DFT results

Mn2MoO6Ta in R3 was studied in HSE06, where its volume equals 11.5 Å³/atom.
F2MnNa3O3Rh in P3m1 was studied in r²SCAN+U, where its volume equals 11.7 Å³/atom.
Within r²SCAN+rVV10, K2NiBr4 in I4/mmm is found to have a density of 3.70 g/cm³ and a cohesive energy of 3.21 eV/atom.
When ClLaS (Pbcm) is measured, the volume is 28.01 Å³/atom (diffraction). ClLaS in P2_1/c was studied in PBE, where its volume equals 29.2 Å³/atom.